C₈H₇BrO [Cc]
functional: r2SCAN+rVV10
remark: without LO-TO splitting
ω_max(Γ): 3203 cm-1

BaSrMo₂O₈ [I4̄m2]
functional: r²SCAN
remark: without LO-TO splitting
ω_max(Γ): 938 cm-1
lab value: BaSrMo2O8 (alloy, I41/a): highest zone-centre phonon = 892 cm⁻¹ (FT-Raman)

AlCr₂VO₆ [R3]
functional: r2SCAN+U
remark: without LO-TO splitting
ω_max(Γ): 701 cm-1

ZnIn₂O₄ [Pnma]
functional: r²SCAN
remark: without LO-TO splitting
ω_max(Γ): 707 cm-1

AuScS₂ [R3m]
functional: r²SCAN
remark: has imaginary modes; without LO-TO splitting
ω_max(Γ): 394 cm-1

RuAsO4 [I41md]
functional: r²SCAN
remark: without LO-TO splitting
ω_max(Γ): 810 cm-1

KNaTeO₃·3H₂O [P31c]
functional: r²SCAN
remark: without LO-TO splitting
ω_max(Γ): 3420 cm-1

SrCo(CO₃)₂ [P1̄]
functional: r2SCAN+U
remark: has imaginary modes; without LO-TO splitting
ω_max(Γ): 1421 cm-1

KFe2Mo2O10H3 [C2/m]
functional: r2SCAN+U
remark: has imaginary modes; without LO-TO splitting
ω_max(Γ): 3561 cm-1

Mn₁₃Al₄Sb₂Si₂O₂₈ [C2/m]
functional: r2SCAN+U
remark: without LO-TO splitting
ω_max(Γ): 945 cm-1

double perovskite Sr₂DySbO₆
functional: r²SCAN
remark: without LO-TO splitting
ω_max(Γ): 747 cm-1

Na₂In₂SiS₆ [Cc]
functional: r²SCAN
remark: without LO-TO splitting
ω_max(Γ): 553 cm-1